Calculated properties

We ran SevenNet-0 (machine-learned potential) on ordered In0.5Ga0.5As0.5Sb0.5 (Pmm2, orthorhombic) and found that its energy of formation is -0.2 eV/atom. When yttrium niobate (P-4m2, tetragonal) (at 20 GPa) is calculated with SCAN, the volume is 11 Å³/atom. In the lab, YNbO4 (C2/c) at ambient pressure shows a volume of 12.36 Å³/atom (diffraction).